At the DFT (r2SCAN) level, hexagonal Al₃PAs₂ in P6₃mc, hexagonal (-3% uniaxial strain along [1-100]) shows a calculated band gap of 1.59 eV.

At the DD-RSH-CAM level, rhombohedral CaMgAsI in R3̄m, rhombohedral shows a calculated band gap of 3.36 eV.

According to TASK, tetragonal Ga₄CO₄ in I4̄, tetragonal has a calculated band gap of 3.58 eV.

At the hybrid DFT (HSE06) level, kesterite Cu₂ZnGeS₄ shows a calculated band gap of 2.00 eV. In the lab, it shows a band gap of 2.25 eV (single crystal, spectroscopic ellipsometry at room temperature).

At the hybrid DFT (HSE06) level, wurtzite MgTe (at 4 GPa) shows a calculated band gap of 3.75 eV. Experimentally, MgTe (β, wurtzite, P63mc) at ambient pressure has a band gap of 3.49 eV (direct).

According to r2SCAN+D4, Cs2CaI3Cl in Immm has a calculated band gap of 4.81 eV.

At the HISS level, tetragonal VNi₆Cd in P4/mmm, tetragonal shows a calculated band gap of 0.00 eV.

According to rVV10, orthorhombic ordered ZnCl₁.₅Br₀.₅ in Pmm2, orthorhombic has a calculated band gap of 2.55 eV.

According to optB88-vdW, trigonal HgAlSI in P3m1, trigonal has a calculated band gap of 0.42 eV.

According to DFT (PBEsol), orthorhombic Na₂Li₄PSb in Pmm2, orthorhombic has a calculated band gap of 0.54 eV.

According to hybrid DFT (HSE06), tetragonal ScNbO₄ in I4₁/a, tetragonal has a calculated band gap of 5.05 eV. Experiment gives ScNbO4 (P2/c) an optical gap of 4.8 eV (from a fit with excitons, not a Tauc plot, at room temperature, by diffuse reflectance, on a powder).

At the r2SCANh level, triclinic RbHgBiBr₃Cl₃ in P1, triclinic shows a calculated band gap of 3.70 eV.